Simulation summary

LDA gives GaP (R-3m, #166) (under 8 GPa pressure) a lattice constant a of 3.695 Å, a lattice parameter c of 18.46 Å, a ρ of 4.598 g/cc, an average nearest-neighbour interatomic distance of 2.220 Å, a shortest Ga–neighbor distance in the first coordination shell of 2.287 Å and a maximum distance from Ga to its first-shell neighbors of 2.350 Å. As measured, GaP (F-43m) at ambient pressure has a density of 4.13 g/cm³ (theoretical density). PW91 gives VO2(R) (under uniaxial strain of -2% in the [001] direction) a mean density of states in a window of roughly ±0.2 eV centred on E_F of 0.500 states/eV per atom, a spin polarization near E_F of 79.18 % and a maximum spin magnetic moment on a single atom of 0.884 μB. PBE+D3(BJ) predicts that WSTe (Pm, #6) has an energy difference ΔE with respect to the R3m arrangement having 40% dissimilar-atom pairs of -38.33 meV per atom. r2SCANh predicts that tetragonal PbTiO3 (P4mm) (+3% biaxial strain in the (001) plane) has a calculated energy band gap of 2.73 eV. r2SCANh predicts that beta′-MoO3 has a calculated energy band gap of 2.70 eV. Experiment gives MoO3 (Pnma) a band gap of 2.9 eV. PBEsol gives Sn3SiO8 (P2) (on the lattice of Sn3GeO8) (remark: doubtful) an ε_s of 14.8. PET-OMat-S (machine-learned potential) gives Ni3Ir3Mn2 (P4mm, #99) (remark: without LO-TO splitting) a maximum zone-center phonon frequency (no LO-TO splitting) of 254 1/cm. RPBE gives HgCd2Mg2Se5 (P3m1, #156) an electron effective mass m* of 0.10 m0. AM05 predicts that h-MgO (P63/mmc, #194) (under uniaxial strain of +1.5% in the [0001] direction) has a calculated lowest direct band-gap energy E_dir of 3.130 eV. As measured, unstrained MgO (rock-salt, Fm-3m) has a band gap of 8.0 eV (approximate value). HSE06@PBE predicts that BiNaS2 (Fdd2, #43) has a calculated lowest direct band-gap energy E_dir of 1.440 eV. As measured, BiNaS2 (alloy, Fm-3m) has a band gap of 1.4 eV (nanostructure, optical absorption). MACE-MPA-0 (machine-learned potential) predicts that Co3Nb3Ge2Si (P-6, #174) has a formation enthalpy of -0.48 eV atom⁻¹. MACE-MPA-0 (machine-learned potential) predicts that SnGeSi2O8 (C2, #5) ((100)-plane biaxial strain: +1.2%) has an atomic volume of 17.1 Å³ per atom. LAK predicts that moschelite (HgI) (I4/mmm, #139) (uniaxial [100] strain of +1.5%, laterally clamped) has a calculated energy band gap of 1.93 eV. Experimentally, HgI (I4/mmm) has a band gap of 2.37 eV (at 300 K, by optical absorption, on a single crystal). PBE gives LuFeC4 (I4/mmm) a magnetic moment of 0.00 μ_B/atom. rev-vdW-DF2 predicts that FeCl2 (R-3m, #166) has an atomic volume of 20.4 Å³ per atom. In the lab, it shows a volume of 21.91 Å³/atom (diffraction). LDA gives CoPtCu (P3m1) (-1.6% biaxial strain in the (0001) plane) a magnetic moment of 0.60 μ_B/atom. PBEsol predicts that VMnBa2O6 (Pmm2, #25) ((001)-plane biaxial strain: +1.5%) has a mean density of states in a window of roughly ±0.2 eV centred on E_F of 0.199 states/eV per atom, a spin polarization near E_F of 22.42 %, a maximum spin magnetic moment on a single atom of 2.933 μB and a direction-averaged in-plane stress σ_ip (positive for tension) of 3.563 GPa. HSE06+D3(BJ) predicts that tetragonal KHF2 (under uniaxial strain of -0.75% in the [110] direction) has a calculated lowest direct band-gap energy E_dir of 9.365 eV. PBE gives Ag3Cu2Au3 (P-4m2, #115) ((001)-plane biaxial strain: -3%) an ε_zz (z normal to the (001) plane) of 4.255 %. EAM (force field) predicts that NiCo2Ti (P4/mmm, #123) ((100)-plane biaxial strain: +0.8%) has a strain energy E_s of 0.619 meV per atom and a direction-averaged in-plane stress σ_ip (positive for tension) of 0.957 GPa. PET-MAD-S 1.6 (machine-learned potential) gives WMo2 (Fmmm) an arithmetic mean of the Voigt and Reuss shear moduli of 107.1 GPa, a polycrystalline Young's modulus (Hill) of 271.3 GPa, a ν (Hill average) of 0.266, a longitudinal acoustic velocity (polycrystalline average) of 5.066 km s⁻¹, a transverse elastic wave velocity in the polycrystal of 2.860 km s⁻¹ and a Debye temperature Θ_D from the average sound velocity of 376.8 K. PET-OMAD-S+D3(BJ) (machine-learned potential) predicts that Al3InMg2O8 (Cm, #8) ((100) in-plane biaxial strain of -2.4%, no out-of-plane cell relaxation) has a strain energy E_s of 17.20 meV per atom and a direction-averaged in-plane stress σ_ip (positive for tension) of -11.84 GPa. r²SCAN predicts that Ga2AlN3 (P3m1, #156) has a calculated lowest direct band-gap energy E_dir of 2.782 eV. In the lab, Ga2AlN3 (alloy, P63mc) shows a band gap of 4.09 eV (film, photoluminescence peak). PBEsol gives a two-dimensional (2D) nanosheet of Sn3CaO4 an average nearest-neighbour interatomic distance of 2.167 Å, a thickness between the outermost atoms of 2.209 Å, a lattice constant a of 4.217 Å, a b-axis lattice constant of 7.089 Å and a mean Ca-site bond distance (CN = 4) of 2.216 Å.